Calculated properties

Crystal & Space group & Functional & Remark & Highest phonon wavenumber at q = 0 (without LO–TO splitting) [cm⁻¹] & experiment \\
\hline
CsCl-type TlI & Pm-3m & r²SCAN0 & without LO-TO splitting & 24 & zone-centre TO phonon = 52 cm⁻¹ (CsCl type) \\
cubic SiP$_{2}$O$_{7}$ & Pa-3 & rVV10 & without LO-TO splitting & 1283 & highest zone-centre phonon = 1234 cm⁻¹ (cubic, polycrystal, Ag mode, Raman spectroscopy) \\
pyrophanite (MnTiO3) & R-3 & BEEF-vdW & without LO-TO splitting & 632 & highest zone-centre phonon = 684 cm⁻¹ (ilmenite, ceramic, 300 K, Raman spectroscopy) \\
Li3NiCoMnO6 & C2 & PET-OMat, harmonic, on a structure that the potential relaxed and DFT didn't & without LO-TO splitting & 567 & - \\
cubic Co$_{3}$O$_{4}$ & Fd-3m & PBE0 & without LO-TO splitting & 742 & highest zone-centre phonon = 691 cm⁻¹ (spinel, 312 K, A1g, Raman-active modes only) \\
orthorhombic W$_{3}$Al$_{2}$O$_{12}$ & - & revPBE+D3 & D3 may have made this false; without LO-TO splitting & 1028 & - \\
cubic double perovskite WMgBa$_{2}$O$_{6}$ & - & HSE06+D3 & without LO-TO splitting & 855 & highest zone-centre phonon = 813 cm⁻¹ (powder, Raman) \\
rocksalt KF & - & BLYP & without LO-TO splitting & 162 & highest zone-centre phonon = 185.8 cm⁻¹ \\
cubic ZrBaO$_{3}$ & - & PBEsol, harmonic, on the crystal relaxed again in that & without LO-TO splitting & 502 & highest zone-centre phonon = 516 cm⁻¹ (cubic perovskite, single crystal, infrared reflectivity with Kramers-Kronig analysis) \\
honeycomb IrLi$_{2}$O$_{3}$ & - & optB88-vdW & without LO-TO splitting & 586 & highest zone-centre phonon = 640 cm⁻¹ (powder, micro-Raman) \\
covellite CuS & P63/mmc & r²SCANh & without LO-TO splitting & 485 & CuS (hexagonal covellite, P63/mmc): highest zone-centre phonon = 471 cm⁻¹ (film, Raman spectroscopy) \\
kyawthuite (BiSbO4) & C2/c & r²SCAN+rVV10 & without LO-TO splitting & 776 & highest zone-centre phonon = 783 cm⁻¹ (powder, Raman) \\